{"formula": "As1 Mg1 Pt1 (110) surface", "sg": "No. 216", "case": "12.8 Å film", "xc": "LDA", "E_vac − E_F [eV]": 4.19}
{"formula": "γ-Nb4N3", "case": "point defect Mg_Nb (5-fold site), 25% Mg", "xc": "HISS", "average DOS within approximately ±0.4 eV of the Fermi level [states/eV per atom]": 0.131}
{"formula": "Ag1 Ca2 (100) surface", "sg": "No. 139", "case": "5.5 Å film", "xc": "HISS", "E_vac − E_F [eV]": 3.19}
{"formula": "ordered YSc0.5Al0.5N2", "sg": "No. 12", "xc": "HSE12", "calculated largest energy gap near the Fermi level [eV]": 1.619, "calculated E_gap (HOMO-LUMO) [eV]": 1.619}
{"formula": "Ca1 In7 Ir2", "sg": "No. 139", "xc": "r²SCAN+SOC", "average DOS within approximately ±0.2 eV of the Fermi level [states/eV per atom]": 0.517}
{"formula": "Ga2SnBi2", "sg": "I4/mmm", "case": "(101) surface, 7.5 Å film", "xc": "r2SCAN", "E_vac − E_F [eV]": 4.03}
{"formula": "CaHfV2O8", "sg": "I-4m2", "case": "(100) surface, 10.5 Å film", "xc": "r2SCAN", "CBM depth below vacuum [eV]": 4.86}
{"formula": "Mn2FeCo", "sg": "Pmm2", "case": "Re substituting for Mn (next to 2 Co, 4 Fe and 6 Mn), 1 in 16", "xc": "HISS", "average DOS within approximately ±0.4 eV of the Fermi level [states/eV per atom]": 0.583}
{"formula": "Mo2 Ru5 W1", "sg": "No. 42", "case": "neutral point defect V_W, 32-atom cell, from the pure elements", "xc": "PBEsol", "E_f [eV]": 3.33}
{"formula": "Ta3 Ti1 V8", "sg": "No. 156", "case": "neutral vanadium-on-Ta antisite (next to 3 Ta, 1 Ti and 12 V), 36-atom cell", "xc": "r²SCAN+rVV10", "average DOS within approximately ±0.4 eV of the Fermi level [states/eV per atom]": 1.221}
{"formula": "Nb1 O5 Ta1", "sg": "No. 6", "case": "neutral point defect Li_i, 28-atom cell, from the pure elements", "xc": "SevenNet-l3i5 (machine-learned potential)", "E_f [eV]": -1.88}
{"formula": "Al2 In2 N1 P3 (11-20) surface", "sg": "No. 156", "case": "5.8 Å film", "xc": "HSE12s", "CBM depth below vacuum [eV]": 4.04}
{"formula": "Ru5 Sn1 Ti4 (110) surface", "sg": "No. 123", "case": "8.7 Å film", "xc": "HSE06", "average DOS within approximately ±0.2 eV of the Fermi level [states/eV per atom]": 0.454}
{"formula": "Y3AuAl3Si2", "sg": "P31m", "xc": "rMS-RPBEl", "average DOS within approximately ±0.4 eV of the Fermi level [states/eV per atom]": 0.435}
{"formula": "Au1 Cu1 Ni2 (100) surface", "sg": "No. 119", "case": "3.7 Å film", "xc": "PBEsol+DMFT", "largest long-lived d-shell local moment in the paramagnetic state [Bohr magnetons]": 0.664, "largest equal-time local magnetic moment of any d shell [Bohr magnetons]": 1.021, "quasiparticle mass renormalisation": 5.015}
{"formula": "zinc carbodiimide (ZnCN2)", "sg": "No. 122", "case": "(110) slab, 9.3 Å film", "lab value": "bulk ZnCN2 (I-42d): band gap = 4.32 eV (indirect gap)", "xc": "HSE06", "calculated bandgap energy [eV]": 4.59}